First-principles data

Measurements on ZnSe (F-43m) find a volume of 22.76 Å³/atom (diffraction).
Q: What does GGA-PBEsol give for zinc-blende ZnSe (space group F$\bar{4}$3m)?
A: The mean atomic volume is 22.4 Å^3/atom.

In the lab, Sr2Si (Pnma) shows a volume of 33.35 Å³/atom (diffraction).
Q: What does PET-OMAD-S (machine-learned potential) give for cubic Sr$_{2}$Si (space group Fm$\bar{3}$m)?
A: The mean atomic volume is 35.5 Å^3/atom.

When unstrained Li3N (P6/mmm) is measured, the volume is 11.36 Å³/atom (diffraction).
Task: estimate the WC result for beta-Li$_{3}$N (space group P6$_{3}$/mmc) (under uniaxial strain of -3% in the [1$\bar{1}$00] direction).
Answer: mean atomic volume 8.7 Å^3/atom

In experiments on CaTiO3 (Pnma), the volume is 11.17 Å³/atom (diffraction).
Task: estimate the GGA-PBE result for CaTiO$_{3}$ (space group R$\bar{3}$).
Answer: mean atomic volume 12.4 Å^3/atom